DFT results

Formula & Symmetry & Case & measured & Method & Remark & Result \\
\hline
ScMo2B4 & Immm & - & - & DFT-PBEsol & - & atomic volume 9.8 Å³ per atom \\
CaF2-type NiSi2 & - & +1.5% biaxial strain in the (110) plane & - & DFT (LDA) & - & lowest zone-center optical phonon frequency (negative if imaginary) 296.0 1/cm \\
Zr3P2O3 & Cmcm & - & - & r²SCAN+D3(BJ)-ATM & doubtful & hole conductivity effective mass (directional harmonic mean) 1.325 m₀ \\
GaCuKBO4 & I-4 & - & - & DFT-r2SCAN & doubtful & hole conductivity effective mass (directional harmonic mean) 8.304 m₀ \\
AgAlSiS4 & I-4 & - & - & DFT-PBEsol & - & ΔEf -0.72 eV atom⁻¹ \\
CuHf & P4/nmm & on the lattice of HfPd & - & r²SCAN+rVV10 & - & electronic density of states near the Fermi level (within about 0.2 eV) 0.534 states/eV per atom; mean Fermi speed 4.460 10⁵ m/s \\
Ti2HfC3 & P3m1 & - & - & DFT-r2SCAN & - & electronic density of states near the Fermi level (within about 0.4 eV) 0.117 states/eV per atom \\
BaB2SiS6 & P1 & - & - & MACE-MPA-0 (machine-learned potential) & - & atomic volume 19.5 Å³ per atom \\
CuNi & Amm2 & - & - & DFT-r2SCAN & - & atomic volume 10.9 Å³ per atom \\
W2NbTa3C3 & P3m1 & - & - & HISS & - & calculated bandgap energy 0.00 eV \\
rocksalt PbTe & - & +0.75% uniaxial strain along [110] & - & r²SCAN+SOC & - & energy difference ΔE with respect to the unstrained lattice 0.285 meV atom⁻¹; stress along the uniaxial loading direction (positive for tension) 0.341 GPa \\
AlB2-type ScB2 & P6/mmm & +1.5% uniaxial strain along [0001] & unstrained ScB2 (P6/mmm): volume = 10.08 Å³/atom (diffraction) & DFT (LDA) & - & atomic volume 9.7 Å³ per atom \\
GaPTe2 & R-3m & - & - & DFT-r2SCAN & - & calculated bandgap energy 0.00 eV \\
Ga3Al3Ni4Ta2 & I4/mmm & - & - & r²SCAN+rVV10 & - & atomic volume 13.2 Å³ per atom \\
Pt3Ir & I4/mmm & - & - & HSE03 & - & electronic density of states near the Fermi level (within about 0.2 eV) 1.066 states/eV per atom; mean Fermi speed 4.076 10⁵ m/s \\
La2C & P-3m1 & on the lattice of Y2C & - & LDA+SOC & - & calculated bandgap energy 0.00 eV \\